Calculated properties

| crystal | symmetry | system | theory | volume [Å³/atom] | experiment |
|---|---|---|---|---|---|
| monoclinic Ti3SiO8 | P2/m | -2.4% isotropic strain within the (001) plane | PET-OMat-S (machine-learned potential) | 9.8 | - |
| cubic Ba2YPaO6 | Fm-3m | P = 5 GPa | PET-MAD-S 1.6 (machine-learned potential) | 16.4 | - |
| monoclinic ordered Hf0.5Ti0.5Si | P2_1/m | - | GGA-PBE | 16.1 | - |
| trigonal K2Li2TeSe3 | P3m1 | P = 0.5 GPa | PBE+D3(BJ) | 27.2 | - |
| cubic lead hafnate | - | input space group Pmmm, No. 47 | SevenNet-0 (machine-learned potential) | 14.4 | PbHfO3 (Pbam): volume = 14.12 Å³/atom (diffraction) |
| hexagonal La7Ni3 | P6_3mc | - | r²SCAN | 28.4 | volume = 28.83 Å³/atom (diffraction) |
| rhombohedral ordered Hg0.5Zn0.5S | R3m | -0.8% isotropic strain within the (11-20) plane | CHGNet 0.3.0 (machine-learned potential) | 23.3 | - |
| anosovite-type tantalum(V) nitride | - | -1% isotropic strain within the (001) plane | GGA-PBEsol | 12.6 | unstrained Ta3N5 (Cmcm): volume = 12.82 Å³/atom (diffraction) |
| tetragonal Ba2BiNbO6 | P4/mmm | P = 10 GPa | r²SCAN | 14.8 | - |
| monoclinic W2Mo2S3Se5 | Cm | -1% isotropic strain within the (100) plane | r²SCAN+D3(BJ) | 19.2 | - |
| cubic Ba2PbTiO6 | Fm-3m | - | r²SCAN+rVV10 | 14.0 | - |
| orthorhombic Pb2SnTiO6 | Pmm2 | - | r²SCAN | 13.2 | - |
| tetragonal TaNbS5 | I4mm | - | GGA-PBEsol | 33.6 | - |
| monoclinic Mg4ZrSnO8 | P2/m | +3% isotropic strain within the (001) plane | rigid-ion Morse (force field) | 11.8 | - |
| orthorhombic WTiGe2 | Pmm2 | -0.75% uniaxial strain parallel to [001] | r²SCAN | 15.6 | - |
| rhombohedral BeCdSeTe | R3m | - | PET-OMat-S (machine-learned potential) | 21.5 | - |
| L12 Ag3Au | - | - | WC | 16.9 | - |
| rhombohedral ordered Ge0.9Si0.1 | R3m | - | DFT-LDA | 22.0 | - |
| antifluorite rubidium selenide | Fm-3m | - | DFT-LDA | 39.3 | volume = 42.97 Å³/atom (diffraction) |
| orthorhombic Ga3AlP3As | Amm2 | +1.2% uniaxial strain parallel to [100] | GFN1-xTB (tight binding) | 22.5 | - |
| beta-quartz germanium dioxide | - | - | PET-MAD-S 1.6 (machine-learned potential) | 16.4 | GeO2 (P42/mnm): volume = 9.26 Å³/atom (diffraction) |
| tetragonal Pb4C3Ge | P-4m2 | -2% isotropic strain within the (001) plane | GGA-PBEsol | 21.2 | - |
| tetragonal tungsten trioxide | P-42_1m | -2% isotropic strain within the (001) plane | PET-OMat-S (machine-learned potential) | 14.0 | unstrained WO3 (P21/c): volume = 13.22 Å³/atom (diffraction) |
| orthorhombic ScB5P6 | Amm2 | - | optB88-vdW | 17.1 | - |